{"formula": "TeZn", "case": "biaxially strained by +0.8% in the (001) plane", "xc": "bond-order (force field)", "average volume per atom [Å^3/atom]": 27.6, "experiment": "unstrained TeZn (F-43m): volume 28.22 Å³/atom (diffraction)"}
{"formula": "PbSnO3", "sg": "P4mm", "xc": "LDA", "mass density [g cm⁻³]": 9.270, "average nearest-neighbor distance [angstrom]": 2.120, "unit-cell parameter a [angstrom]": 4.042, "length of lattice vector c [angstrom]": 4.099, "average Sn-site bond length (5 nearest neighbors) [angstrom]": 2.028, "experiment": "PbSnO3 (phase not stated): density 8.1 g/cm³"}
{"formula": "rhombohedral AlIn3Sb4", "sg": "#160", "xc": "PBEsol", "formation energy per atom [eV per atom]": -0.07}
{"formula": "La3AgSiS7", "sg": "P63", "case": "-1.5% biaxial strain in the (0001) plane", "xc": "SevenNet-l3i5 (machine-learned potential)", "average volume per atom [Å^3/atom]": 22.8, "experiment": "unstrained La3AgSiS7 (P63): volume 22.67 Å³/atom (293 K, diffraction)"}
{"formula": "rhombohedral La4O9Y2", "sg": "#146", "case": "biaxially strained by +1% in the (0001) plane, cell otherwise fixed", "xc": "B3LYP+D3(BJ)-ATM", "calculated direct band gap [eV]": 5.955}
{"formula": "BaPbSn2O6", "sg": "P4/mmm", "case": "+0.8% biaxial strain in the (001) plane", "xc": "SevenNet-0 (machine-learned potential)", "strain energy [meV atom⁻¹]": 1.651, "mean in-plane stress σ∥ (positive = tensile) [GPa]": 2.256}
{"formula": "SrCaNb2O6", "sg": "P4/mmm", "xc": "MACE-MPA-0 (machine-learned potential)", "remark": "without LO-TO splitting", "maximum zone-center phonon frequency (no LO-TO splitting) [cm-1]": 620}
{"formula": "monoclinic Cl4Hf", "sg": "#13", "case": "-1% axial strain in the [100] direction", "xc": "PBE+D3(BJ)", "static dielectric constant": 5.7}
{"formula": "VSe2", "case": "sheet", "xc": "HSEsol", "remark": "doubtful: this k-mesh is coarse for a metal", "work function [eV]": 5.10}
{"formula": "monoclinic CGeO4", "sg": "#9", "case": "with the lattice vectors of SnCO4", "xc": "HSE06@PBE", "calculated energy gap [eV]": 4.43}
{"formula": "tetragonal HfO2", "case": "at a pressure of 12 GPa", "xc": "PET-OMat-S+D3(BJ) (machine-learned potential)", "remark": "without LO-TO splitting", "maximum zone-center phonon frequency (no LO-TO splitting) [cm-1]": 709, "experiment": "HfO2 (P21/c) at ambient pressure: highest zone-centre phonon 773 cm⁻¹ (Raman scattering)"}
{"formula": "tetragonal CHf2N2Nb", "sg": "#107", "xc": "PBEsol", "mass density [g cm⁻³]": 11.97, "average nearest-neighbor distance [angstrom]": 2.217, "unit-cell parameter a [angstrom]": 3.172, "length of lattice vector c [angstrom]": 13.51, "average Nb-site bond length (6 nearest neighbors) [angstrom]": 2.245}
{"formula": "NbSi5C3Ge3", "sg": "P3m1", "case": "+2.4% biaxial strain in the (0001) plane", "xc": "PBE", "lattice strain Δd/d0 of the (0001) planes [%]": -1.798}
{"formula": "Pb2ZrSnO6", "sg": "Pmm2", "case": "on the lattice of Pb2TiSnO6", "xc": "PBE", "average nearest-neighbor distance [angstrom]": 2.115, "average Zr-site bond length (5 nearest neighbors) [angstrom]": 2.036}
{"formula": "tetragonal Br6CaRb2Sn", "sg": "#123", "xc": "PBE", "formation energy per atom [eV per atom]": -1.64}
{"formula": "corderoite (Cl2Hg3S2)", "case": "at a pressure of 2 GPa", "xc": "PBE", "lowest optical phonon frequency at Γ (imaginary shown as negative) [cm-1]": 26.22}